Zr2CN (space group R3m) was studied in r2SCAN, where its volume equals 15.8 Å³ per atom.
In experiments on NaI (Fm-3m), the volume is 33.90 Å³/atom (diffraction). Within PBE+D3, NaI (space group Fm-3m) is found to have a volume of 32.9 Å³ per atom.
AuCu2In (space group P-3m1) was studied in PBEsol, where its volume equals 15.8 Å³ per atom.
Experiment gives ScSb (Fm-3m) a volume of 24.87 Å³/atom (diffraction). Within LDA, rock-salt scandium antimonide is found to have a volume of 23.6 Å³ per atom.
Within PBEsol, ZrAg2Cd (space group Fm-3m) is found to have a volume of 18.4 Å³ per atom.
In the lab, KMgF3 (Pm-3m) shows a volume of 12.67 Å³/atom (diffraction). Within PBEsol+D3(BJ), perovskite KMgF3 (space group Pm-3m) is found to have a volume of 12.4 Å³ per atom.
Within r2SCAN+rVV10, vacancy-ordered double perovskite rubidium hexabromostannate is found to have a volume of 33.0 Å³ per atom.
Experimentally, unstrained ZnO (P63mc) has a volume of 11.90 Å³/atom (293 K, diffraction). zinc oxide (+2% biaxial strain in the (0001) plane) was studied in MACE-MPA-0 (machine-learned potential), where its volume equals 12.7 Å³ per atom.